First-principles data

Within GGA-PBEsol, B2 CoAl (space group Pm-3m) is found to have a density of states within about 0.4 eV of the Fermi level of 0.430 states/eV per atom. A sheet of orthorhombic GeS (space group Pnma) (2 layers) was studied in PBE0@PBE, where its calculated band gap equals 2.6 eV. Experimentally, GeS (Pnma) has a band gap of 1.6 eV (nanostructure, 60 layers, absorption edge). Within LAK, phosphorus replacing oxygen in BaReO3 (space group #221) (1 out of 24) (remark: doubtful) is found to have a density of states within about 0.4 eV of the Fermi level of 0.541 states/eV per atom. Within GGA-PBE, the (110) surface plane of β-PtAl (t_film = 15.3 Å) is found to have a density of states within about 0.2 eV of the Fermi level of 0.376 states/eV per atom. Within HSE06@PBE, the (11-20) surface of MgCdS2 (space group P3m1) (6.1 Å film) is found to have a calculated band gap of 3.5 eV. Within GGA-PBE, the (010) surface plane of In2Sb2SeTe5 (space group #8) (t_film = 6.4 Å) is found to have a surface energy of 0.2 J/m2. magnesium manganite (MgMn2O4) (space group #70) was studied in GGA-PBE, where its calculated widest gap near the Fermi level equals 1.022 eV and its calculated gap between filled and empty levels equals 1.022 eV. Within GGA-PBEsol, a 2D sheet of BiSbI6 is found to have a calculated band gap of 2.3 eV. Within GGA-PBE, the (11-20) surface plane of In3NAs2 (space group #156) (t_film = 8.1 Å) is found to have an ionization potential of 5.0 eV. Ga2B4GeP5 (space group #156) (pair in the far arrangement) was studied in r²SCAN+rVV10, where its calculated gap between filled and empty levels equals 0.000 eV. TaNbCN (space group #160) was studied in r²SCAN, where its calculated band gap equals 0.0 eV. Within PET-OMat-S (machine-learned potential), the (100) surface plane of Pd3Fe (space group #59) (t_film = 6.7 Å) is found to have a surface energy of 1.4 J/m2.